crystal, space group, system, functional, remark, result, lab value
aluminum orthoniobate, #65, uniaxially strained by +1% along [001], HSE06@PBE, -, theoretical band gap 3.51 eV, -
Mg1 O2 Zn1, #166, +1.5% (0001) biaxial strain, PBEsol, -, hole mass (harmonic mean over directions) 1.212 m_e, -
wurtzite gallium monophosphide, -, -, WC, without LO-TO splitting, highest zone-center phonon 370 cm⁻¹, "GaP (zincblende, F-43m): highest zone-centre phonon 365 cm⁻¹ (quoted experimental phonon frequency)"
TiMo3Se4Te4, -, sheet, PBE, doubtful, work function 5.29 eV, -